Simulation summary

According to r²SCAN, CaTe [P63/mmc] has a mass density of 4.27 g/cm3, an energy above the convex hull of competing phases of 14 meV per atom and a crystal binding energy relative to isolated atoms of 4.09 eV/atom. In the lab, CaTe (B1, Fm-3m) shows a density of 4.33 g/cm³. In the lab, CaTe (Fm-3m) shows a cohesive energy of 662 kJ/mol (heats of formation).
According to r²SCAN, AuTlGeTe3 [I422, No. 97] has a calculated E_gap of 0.70 eV.
According to r²SCAN, Nb4Ta2Ba3Si4O26 [Cm, No. 8] has a formation energy of -3.15 eV/atom.
According to r2SCAN+rVV10, Mg3H4O [R-3m] has a formation energy of -0.90 eV/atom.
According to r²SCAN, ordered Sn0.75Ge0.25 [P-4m2, No. 115] has a bulk modulus K of 48 GPa.
According to r²SCAN, Sr2Pt2Ag [Immm] has a mass density of 9.32 g/cm3, an energy above the convex hull of competing phases of -11 meV per atom, a crystal binding energy relative to isolated atoms of 4.31 eV/atom and a DOS(EF) of 0.31 per eV per atom.
At the Boltzmann equation in PBEsol level, Na2CaTi3W3FeCo5As9 [P31m] (temperature: 300) shows a directionally averaged lattice thermal conductivity κl at 300 K from the phonon BTE with PBEsol force constants of 6.57 W m-1 K-1, a lattice thermal conductivity along the least conductive direction at 300 K (BTE, PBEsol) of 2.01 W m-1 K-1, a ratio of κph in the most conductive direction to that in the least conductive (300 K, Boltzmann equation, PBEsol) of 4.39, a mean relative phonon linewidth at 300 K (BTE, PBEsol) of 0.80 % and a fraction of lattice thermal conductivity due to wave-like tunneling at 300 K from the Boltzmann transport equation with PBEsol of 7.76 %.
According to Ziman's formula (on r2SCAN's electron-phonon coupling, with PBEsol's spin-orbit correction), WP [P63/mmc, No. 194] has a temperature coefficient of the phonon-limited resistivity at 300 K (r2SCAN, with any spin-orbit correction) of 0.363 % per K.
At the r²SCAN level, a VSi2(0 0 1) slab [F222, No. 22] shows an E_surf of 2.12 J m⁻².
At the HSE level, In2Lu4O9 [C2/c, No. 15] shows a cell volume per atom of 13.8 A^3/atom.
According to r2SCAN with spin-orbit coupling, TiRaS3 [P63/mmc, No. 194] has an E_inv (r2SCAN, negative for inverted bands) of 0.08 eV.
At the r²SCAN level, Pd2Ba2CsSi15 [F-43m, No. 216] shows a cell volume per atom of 21.4 A^3/atom.
At the r2SCAN+rVV10 level, V2CoK2RbO8 [C2/m, No. 12] shows a cell volume per atom of 14.5 A^3/atom.
At the r²SCAN level, LiZnGaGeP2S2 [P-4] shows a Debye-averaged speed of sound of 3.48 km/s, a maximum speed of sound in any direction of 6.22 km/s, a slowest speed of sound in any crystal direction of 2.70 km/s, a characteristic acoustic impedance of the polycrystalline material of 19.7 MRayl and a minimum lattice thermal conductivity at 300 K (Cahill model) of 0.81 W m-1 K-1.
According to r²SCAN, ZnCuS2 [R3m, No. 160] has a formation energy of -0.61 eV/atom.
At the DD-r2SCANH with spin-orbit coupling level, CdBe3Te4 [P-4m2] shows a calculated E_gap of 2.61 eV.
According to GGA-PBEsol, Re2Ba2O9 [P4/nmm, No. 129] has a cell volume per atom of 16.6 A^3/atom.
At the HSE level, VAlTe2O8 [P21/c, No. 14] shows a calculated minimum vertical gap between the valence and conduction bands of 3.99 eV. In experiments on it, the band gap is 2.9 eV (UV-vis diffuse reflectance).
According to r2SCAN+U, Ba8Sr2Mg2Al2OsTa2W3O30 [Immm] has a total magnetic moment per atom of 0.00 Bohr magnetons per atom.
At the r²SCAN level, SnHgRa2 [Amm2, No. 38] shows a formation energy of -0.57 eV/atom.
At the r²SCAN level, GaBe8Co [R-3m, No. 166] shows a shear modulus of elasticity of 106 GPa and an elastic modulus of 254 GPa.
At the DD-r2SCANH with spin-orbit coupling level, ZnCdSi2As2P2 [P1, No. 1] shows a calculated E_gap of 1.97 eV.
At the perturbation theory (r2SCAN) level, ordered Ga0.25Al0.75Sb [P-43m, No. 215] shows an electronic relative permittivity εel provided to AMSET of 11.2.
According to r²SCAN, ordered Hf0.75Zr0.25O2 [P-1, No. 2] has a cell volume per atom of 11.1 A^3/atom.
According to r²SCAN, W3BiSe6 [P-6m2, No. 187] has a mass density of 8.61 g/cm3, an energy above the convex hull of competing phases of 66 meV per atom, a crystal binding energy relative to isolated atoms of 4.62 eV/atom and a DOS(EF) of 0.10 per eV per atom.
According to r2SCAN+rVV10, InGeS [P3m1, No. 156] has a bulk modulus K of 31 GPa.
According to r2SCANh, VRuO4 [P-421m, No. 113] has a total magnetic moment per atom of 0.00 Bohr magnetons per atom.
According to perturbation theory (r2SCAN), Cu3CsS2 [P-3m1, No. 164] (temperature: 900, bands: hse06, carriers: holes, doping: 19) has an electronic relative permittivity εel provided to AMSET of 4.8.
At the r²SCAN level, Ti6HgB8C [R3m] shows a formation energy of -0.96 eV/atom.
According to r²SCAN, a Nb3P(1 0 0) slab [I-4, No. 82] has an E_surf of 2.40 J m⁻².
According to r²SCAN, orthorhombic Co2P has a mass density of 7.75 g/cm3, a crystal binding energy relative to isolated atoms of 4.69 eV/atom and a DOS(EF) of 0.254 per eV per atom. Experimentally, it has a density of 7.546 g/cm³ (x-ray).
According to r²SCAN, an Al2ZnHf(1 0 1) slab [P4/mmm, No. 123] has an E_surf of 1.88 J m⁻².